First-principles data

crystal & space group & system & experimental value & theory & remark & result \\
\hline
rock-salt PbSe & Fm-3m & (001) surface, 18.5 Å film & PbSe (Fm-3m): electron affinity 4.2 eV & WC & - & electron affinity 3.82 eV \\
Pb$_{2}$SSe & R-3m & $\mathrm{Se_{Pb}}^{0}$ defect, 28-atom cell & undoped PbS0.5Se0.5 (alloy, Fm-3m): band gap 0.33 eV (300 K) & HSE & - & theoretical largest energy gap near the Fermi level 1.136 eV; theoretical energy of the lowest unoccupied state relative to the highest occupied state 1.136 eV \\
NiCuIn(11-20) surface & P3m1 & 4.3 Å film & - & GGA-PBE & - & surface energy 0.97 J/m2 \\
2H-MoTe$_{2}$ & - & free-standing 2D crystal, 3 layers & bulk MoTe2 (P63/mmc): smallest direct gap 1.06 eV (spectroscopic ellipsometry) & LDA & - & theoretical minimum direct energy gap 1.060 eV \\
InP & P4/nmm & - & - & LDA (VWN) & doubtful & DOS at the Fermi level 0.256 states/eV per atom \\
GaSe & P-6m2 & sheet, 3 layers & GaSe (P-6m2): ionisation energy 5.4 eV (ultraviolet photoemission in ultrahigh vacuum) & PBE+D3(BJ) & - & ionisation energy 5.28 eV \\
PdNiGe & P4/nmm & neutral Pd-on-Ge antisite, 24-atom cell & - & GGA-PBEsol & doubtful & average DOS within approximately ±0.4 eV of the Fermi level 0.458 states/eV per atom \\
BiSbSe3 & R3m & sheet, 2 layers & - & PBE+D3(BJ) & doubtful & ionisation energy 5.42 eV \\
CoNiSbI(11-20) surface & P3m1 & 7.8 Å film & - & GGA-PBEsol & - & mean NN distance 2.477 Å; geometric slab thickness excluding atomic radii 6.286 Å; closest atom–atom distance 2.415 Å \\
TiMoAl$_{6}$ & C2/m & - & - & PET-OMat-S (machine-learned potential) & - & formation energy -0.36 eV per atom \\
AuAlGa(110) surface & F-43m & 8.5 Å film & - & GGA-PBEsol & - & average DOS within approximately ±0.2 eV of the Fermi level 0.445 states/eV per atom \\
SnCuO$_{2}$ & P4mm & free-standing 2D crystal, 3 layers & - & PBE+D3(BJ) & doubtful & average interlayer distance d 4.326 Å \\
Ge$_{3}$Sn$_{3}$Si$_{2}$ & Cm & - & - & GFN1-xTB (tight binding) & - & average volume per atom 27.8 Å³/atom \\
tetragonal LaC$_{2}$ & I4/mmm & $\mathrm{B_{C}}$ defect, 1 in 16 & - & r²SCAN & - & lattice parameter along the a axis 3.962 Å; c-axis lattice parameter 6.617 Å; mean separation between the doped site and its nearest neighbour (NN) 1.400 Å; relative change in volume per atom 1.289 % \\
Sb2Se3 & - & neutral Se-on-Sb antisite in a sheet, 35-atom cell, Se-rich & - & revPBE+D3(BJ) & doubtful: it includes the strain energy of another functional's geometry & defect formation energy 1.49 eV \\
orthorhombic PtSi(010) surface & Pnma & 7.2 Å film & - & GGA-PBEsol & - & surface energy 1.71 J/m2 \\
NiBr$_{2}$ & - & $\mathrm{Te_{Br}}$ defect in a sheet, 1 in 24 & - & r²SCAN+rVV10 & - & total spin moment m$_{s}$ of the cell 23 μB; largest local spin magnetic moment μ$_{spin}$ 1.535 μB \\
Si$_{3}$C$_{2}$Ge(110) surface & C222$_{1}$ & 13.7 Å film & - & GGA-PBE & - & surface energy 1.18 J/m2 \\
chalcopyrite ZnGeAs2 & I-42d & (110) surface, 4.1 Å film & - & GGA-PBE & - & mean NN distance 2.395 Å; geometric slab thickness excluding atomic radii 2.893 Å; closest atom–atom distance 2.379 Å \\
rhombohedral Bi$_{2}$MgSn & R3m & $\mathrm{Ga_{Sn}}$ defect, 1 out of 7 & - & GGA-PBE & - & ΔE$_{sub}$ 0.24 eV \\
Ge$_{3}$Si$_{3}$N$_{8}$ & P-6 & $\mathrm{V_{Ge}}^{0}$ defect, 28-atom cell & - & GGA-PBEsol & - & theoretical largest energy gap near the Fermi level 2.368 eV; theoretical energy of the lowest unoccupied state relative to the highest occupied state 0.000 eV \\
cotunnite-type BaCl$_{2}$(010) surface & - & 7.1 Å film & - & HSE06@PBE & - & electron affinity 1.85 eV \\
CaSn(010) surface & Cmcm & 17.2 Å film & - & MACE-MPA-0 (machine-learned potential) & - & surface energy 0.44 J/m2 \\
t-Te & - & $\mathrm{Cu_{i}}^{0}$ defect, 27-atom cell, from the pure elements & - & PBE+D3 & doubtful: it includes the strain energy of another functional's geometry & defect formation energy 1.13 eV \\
Si2CGe & R3m & - & - & GGA-PBE & doubtful & c-axis lattice parameter 18.17 Å \\
Ge$_{2}$Si(001) surface & Cmcm & 13.1 Å film, hydrogen-capped & - & GGA-PBE & - & ionisation energy 4.35 eV \\
IrSbS(100) surface & Pmn2$_{1}$ & 9.6 Å film & - & LDA & - & electron work function 5.25 eV \\
MgZnGe2O6 & R3 & In substituting for Mg, 1 in 4 & - & GGA-PBE & - & theoretical largest energy gap near the Fermi level 2.236 eV; theoretical energy of the lowest unoccupied state relative to the highest occupied state 0.000 eV \\
InAl4As4Sb & Imm2 & (010) surface, 4.1 Å film & - & GGA-PBE & doubtful: it includes the strain energy of another functional's geometry & surface energy 0.53 J/m2 \\
Ge$_{4}$SSe$_{2}$Te & Pm & $\mathrm{Te_{Se}}^{0}$ defect (site 2 of 2), 32-atom cell, from the pure elements & - & rev-vdW-DF2 & - & defect formation energy 0.45 eV \\
Na$_{4}$IrO$_{4}$ & I4/m & - & - & GGA-PBEsol & - & theoretical bandgap 0.00 eV \\
GeSi$_{2}$O$_{6}$ & C2 & $\mathrm{Sb_{Ge}}$ defect, 1 in 4 & - & GGA-PBE & doubtful & ΔE$_{sub}$ 2.50 eV \\